First-principles data

## 2H-CuAlO2 in P63/mmc
vdW-DF-C09 results
volume: 10.0 Å³ per atom
experimental value: volume = 9.99 Å³/atom (diffraction)